Within DFT-r2SCAN, a neutral S vacancy in lautite (CuAsS) in Pnma (24-atom cell, from the pure elements) is found to have a ΔE_f of 2.02 eV.
Within GFN1-xTB (tight binding), Bi substituting for Ge (next to 2 C) in Ge3Si2C in Imm2 (6.67% Bi) is found to have a density of states within about 0.4 eV of the Fermi energy of 0.149 states/eV per atom.
the (10-10) Ti4Al2CN surface in P-3m1 (film thickness 13.1 Å) was studied in DFT-PBE, where its work function Φ equals 3.77 eV.
Within MS2, Hf3SeS5 in P31m (remark: doubtful: it includes the strain energy of another functional's geometry) is found to have a formation energy referenced to the P-3m1 phases of HfSe2 and HfS2 of 0.959 meV/atom.
Within DFT-PBE, the (110) indium monoantimonide surface (film thickness 4.7 Å) is found to have a mean nearest-neighbor separation of 2.825 Å, an extent of the slab's atomic coordinates along the surface normal of 2.989 Å and a smallest interatomic separation of 2.825 Å.
GeBiSbTe4 in R3m was studied in DFT (LDA), where its calculated energy gap equals 0.27 eV. In experiments on GeBiSbTe4 (trigonal, R-3m), the band gap is 0.2 eV.
Within PBE+D3, beta-gallium monosulfide is found to have an average electron effective mass of 0.19 m₀.
Within DFT-PBEsol, ordered CdAl1.5Ga0.5S4 in C2 is found to have a calculated energy gap of 2.59 eV.
the (010) In4GaAlN6 surface in Cm (film thickness 10.2 Å) was studied in DFT-r2SCAN, where its calculated direct band gap equals 1.000 eV.
IrSn4 in Ccce was studied in DFT-PBE, where its volume equals 23.9 Å³/atom. In the lab, IrSn4 (I41/acd) shows a volume of 22.66 Å³/atom (diffraction).
Within SevenNet-l3i5+D3(BJ) (machine-learned potential), neutral antisite antimony on the bismuth sublattice (Sb_Bi) in BiSbS3 in C2 (relative to the pure elements, supercell of 30 atoms) is found to have a ΔE_f of 0.24 eV.
Within DFT-PBEsol, Si2GeN4 in P21/m is found to have a volume of 11.1 Å³/atom.
Silicon substituting for germanium (Si_Ge) (site 5 of 9) in ordered Sn0.1Ge0.9 in Cm (substitution level 1/27) was studied in GFN1-xTB (tight binding), where its density of states within about 0.4 eV of the Fermi energy equals 0.079 states/eV per atom.
GaB3P4 in P-43m was studied in WC, where its bulk modulus K equals 139 GPa.
the (001) rock-salt magnesium monosulfide surface (film thickness 10.4 Å) was studied in HSE06@PBE, where its calculated energy gap equals 4.01 eV.
Within DFT-PBE, the (110) Pt3Cu surface in Pmmm (film thickness 4.5 Å) is found to have a mean nearest-neighbor separation of 2.719 Å, an extent of the slab's atomic coordinates along the surface normal of 2.347 Å and a smallest interatomic separation of 2.708 Å.
Arsenic substituting for tellurium (As_Te) (site 1 of 2) in CsTe2O6 in R-3m (substitution level 1/8) was studied in DFT-PBEsol, where its density of states within about 0.4 eV of the Fermi energy equals 0.079 states/eV per atom.
CoNiSi4 in P4/mmm was studied in DFT-PBEsol, where its formation energy per atom equals -0.54 eV atom⁻¹.
Within optB88-vdW, a neutral missing selenium atom (V_Se) (site 6 of 7) in ordered WS0.25Se1.75 in P3m1 (relative to the pure elements, supercell of 36 atoms) (remark: doubtful: it includes the strain energy of another functional's geometry) is found to have a ΔE_f of 2.73 eV.
Within DFT-PBE, the (111) fluorite cadmium difluoride surface in Fm-3m (film thickness 15.9 Å) is found to have an E_vac − E_VBM of 8.27 eV. When CdF2 (Fm-3m) is measured, the ionisation energy is 11.7 eV (photoemission threshold, Ar-sputtered and annealed surface, UPS).
InGa2PAs2 in Imm2 was studied in DFT-PBE, where its calculated density equals 4.910 g/cm³, its mean nearest-neighbor separation equals 2.452 Å, its cell parameter a equals 4.113 Å, its length of lattice vector b equals 12.29 Å, its c-axis lattice parameter equals 5.821 Å and its average bond length from Ga to its 4 closest atoms equals 2.469 Å.
Within DFT (LDA), W2MoSi6 in C2/m is found to have a density of states within about 0.2 eV of the Fermi energy of 0.087 states/eV per atom.
Within DFT-PBEsol, a film with its surfaces parallel to the (101) planes of copper monoxide (thickness ≈ 8 Å, S substituted for the outermost O) is found to have a mean nearest-neighbor separation of 1.941 Å, a height difference Δz between the highest and lowest atoms of 7.489 Å and a substituent–host NN distance in the slab of 2.114 Å.
Nb6SiC2N3 in Amm2 was studied in PET-MAD-S 1.6 (machine-learned potential), where its formation energy per atom equals -0.72 eV atom⁻¹.